DFT results

## CaO, +3.6% equibiaxial strain in (001)
DFT-PBEsol results
lowest Γ-point phonon frequency excluding acoustic modes (imaginary reported as negative): 186.5 cm^-1

## Al2Cu (space group Immm)
rVV10 results
cell volume per atom: 14.7 Å³ per atom
measured: Al2Cu (I4/mcm): volume = 14.96 Å³/atom (diffraction)

## In4P3Bi (space group P-43m)
GFN1-xTB (tight binding) results
cell volume per atom: 30.0 Å³ per atom

## cubic Re (space group Fm3̄m, #225)
rev-vdW-DF2 results
polycrystalline Poisson's ratio ν (Hill average): 0.284
vL (polycrystal): 5.505 km s⁻¹
transverse sound velocity vt of the polycrystalline aggregate: 3.024 km s⁻¹
Debye temperature from elastic constants: 408.9 K
measured: Re (P63/mmc): longitudinal speed of sound = 5.3 km/s (polycrystal), transverse speed of sound = 2.89 km/s (polycrystal), Debye temperature = 415 K (calorimetric, low-temperature specific heat); Re (hexagonal, P63/mmc): Poisson's ratio = 0.26 (polycrystal, derived from measured elastic moduli)

## orthorhombic BAl₂P₃ (space group Imm2, #44)
PET-OMAD-S+D3(BJ) (machine-learned potential) results
cell volume per atom: 16.7 Å³ per atom

## tetragonal HfNbC₂ (space group I4₁/amd, #141), in the HfZrC₂ lattice
DFT-PBEsol results
average nearest-neighbor distance: 2.312 Å
average distance from the Nb site to its 6 nearest neighbors: 2.316 Å

## CdHg3Te4 (space group P-43m)
PET-OMAD-S (machine-learned potential) results
transverse sound velocity vt of the polycrystalline aggregate: 1.155 km s⁻¹
Debye temperature from elastic constants: 119.2 K

## CdTe, +3% equibiaxial strain in (001)
DFT-PBEsol results
cell volume per atom: 34.4 Å³ per atom
measured: unstrained CdTe (F-43m): volume = 34.01 Å³/atom (diffraction)